{"compound": "tantalum", "space_group": "Im-3m", "method": "SevenNet-0 (machine-learned potential)", "volume [A^3/atom]": 18.3, "experiment": "volume 18.01 Å³/atom (diffraction)"}